YCuO3 (#62) was studied in PBEsol with ACBN0's U's, where its mean ACBN0 U_p of the most electronegative anion equals 4.7 eV. Within Boltzmann equation in r2SCAN+U, Mg2FeGaAl2O8 (#44) (temperature: 300) (remark: without scattering by spins) is found to have an average lattice thermal conductivity at room temperature from the Boltzmann transport equation with r2SCAN+U of 33.90 W/mK, a lowest directional κ_L at room temperature (r²SCAN+U) of 32.9 W/mK and a r2SCAN+U Boltzmann-transport phonon thermal conductivity anisotropy factor (highest/lowest direction) at room temperature of 1.09. Within r2SCAN, MnOsAl3 (#123) is found to have a largest local moment of 3.06 Bohr magnetons, a saturation magnetization of 0.49 T, an absolute DOS spin polarization at E_F of 10 % and an energy by which FM order is favored over the best competing order of 10 meV per magnetic atom. NaFe2V3O8 (#96) was studied in r2SCAN+U, where its calculated minimum direct energy gap equals 0.94 eV. Within r2SCAN+U, SrMoO4 (#14) is found to have a bulk elastic modulus of 48 GPa. Experiment gives SrMoO4 (I41/a) a bulk modulus of 73 GPa. Rb3LiAg2Si3Te9 (P213) was studied in r2SCAN+rVV10, where its enthalpy of formation equals -0.5 eV/atom. Within r2SCAN, MoB4 (#194) is found to have a bulk elastic modulus of 289 GPa. Li3NiIr5Zn(1 0 -1) surface (#1) was studied in r2SCAN, where its surface formation energy equals 1.8 J/m2. Sc6Ni7Ga16 (#225) was studied in r2SCAN, where its charge-current spin polarization P_j (majority spin positive) equals 0.00 %, its ħω_p (minimum over directions) equals 2.36 eV, its max. eigenvalue of the ω_p tensor equals 2.36 eV, its ρλ product equals 23.3 10⁻¹⁶ Ω m², its minimum ρλ over the transport axes equals 23.3 10⁻¹⁶ Ω m² and its resistivity × electron MFP, worst axis equals 23.3 10⁻¹⁶ Ω m². Within r2SCAN+rVV10, CsLiBe2I3BrCl2 (C2) is found to have a volumetric mass density of 3.53 g/cm³, a ΔE vs. competing phases of 93 meV atom⁻¹ and a crystal binding energy relative to isolated atoms of 3.20 eV/atom. ZnSb2 (#92) was studied in HSEsol, where its calculated minimum direct energy gap equals 1.41 eV, its volumetric mass density equals 5.63 g/cm³ and its ΔE vs. competing phases equals 8 meV atom⁻¹. Within r2SCAN, Sc6Si10O29 (C2) is found to have an enthalpy of formation of -3.3 eV/atom. Within r2SCAN, ZnHf2S4 (#164) is found to have an elastic shear modulus of 26 GPa and an E-modulus of 68 GPa. The (111) surface of SrLa2O4 (Fd-3m) was studied in r2SCAN, where its surface formation energy equals 1.0 J/m2. (OF2)(CF4) (Cmc21) was studied in HSE06+D3, where its net magnetic moment μ equals 0.0 μB/atom. Within HSE06, PbAs2O6 (#162) is found to have a net magnetic moment μ of 0.0 μB/atom. Na3Al3W2O12 (#230) was studied in r2SCAN, where its bulk elastic modulus equals 118 GPa. VTcTe (F-43m) (wavelength: 589) was studied in HSE06 with independent particles, at long wavelengths, where its n(0) (HSE06, IPA) equals 4.62 and its static birefringence Δn (HSE06, IPA) equals 0.000. cristobalite-type BPO4 was studied in r2SCAN, where its volumetric mass density equals 2.78 g/cm³ and its ΔE vs. competing phases equals -186 meV atom⁻¹. As measured, it has a density of 2.804 g/cm³ (tetragonal, X-ray density, grown by chemical transport). Hf2GeN4 (Fd-3m) was studied in r2SCAN, where its lowest mode Grüneisen parameter among Γ-point phonons above 50 cm⁻¹ equals 0.57, its Grüneisen parameter γ of the highest Γ-point mode equals 1.77, its slope of wavenumber versus pressure for the highest mode at the Brillouin zone centre equals 5.94 cm⁻¹ per GPa, its highest Γ-point phonon frequency without LO–TO splitting equals 756 cm⁻¹, its pressure coefficient of the highest-frequency Raman mode equals 5.94 cm⁻¹ per GPa and its B (hydrostatic compression) equals 226 GPa. Within r2SCAN, harmonic, Y2WN4 (#62) is found to have a r2SCAN frequency of the lowest optical mode at Γ (negative values denote imaginary frequencies) of 50 cm⁻¹, a r2SCAN wavenumber of the highest optical mode at Γ excluding the non-analytical term of 915 cm⁻¹, a lowest cell-doubling phonon frequency (r2SCAN, negative if imaginary) of 43 cm⁻¹, a wavenumber of the largest imaginary mode at the r²SCAN level (written as negative, 0 if absent) of 0 cm⁻¹, a maximum phonon energy ħω_max (r²SCAN) of 917 cm⁻¹ and a r2SCAN phonon frequency averaged over all modes of 373 cm⁻¹. Mg3GeSb4(BF4)4F18 (R-3) was studied in r2SCAN+rVV10, where its enthalpy of formation equals -3.0 eV/atom. ScHfN2 (#166) was studied in r2SCAN, where its bulk resistivity at room temperature equals 11 micro-ohm cm. Within HSEsol, IrPTe (#61) is found to have an atomic volume of 18 Å³/atom. CaSnO3 (Pnma) was studied in r2SCAN, where its bulk elastic modulus equals 166 GPa. Experiment gives it a bulk modulus of 162.6 GPa (single crystal, single-crystal X-ray diffraction under pressure). Within r2SCAN+U, Tl2Mo4O13 (#146) is found to have a bulk elastic modulus of 30 GPa. Within r2SCAN, NbW2GeSi5(1 1 0) surface (#107) is found to have a work function Φ of 4.2 eV. Within r2SCAN, HfNb3C3N (#99) is found to have an enthalpy of formation of -0.9 eV/atom. Within r2SCAN, the (10-12) surface of Mg9Si5 (P63/m) is found to have a work function Φ of 4.2 eV. Co3Ge3Si4(1 1 0) surface (#229) (treated as non-magnetic) was studied in r2SCAN, where its surface formation energy equals 1.2 J/m2. NaAlTe2 (#140) was studied in r2SCAN+rVV10 (remark: without LO-TO splitting), where its highest Γ-point phonon frequency equals 346 cm⁻¹. Zn3SiAs2Se2 (#115) was studied in HSE06, where its minimum direct CB1–CB2 splitting near the CBM (HSE06, up to 5 eV) equals 0.07 eV.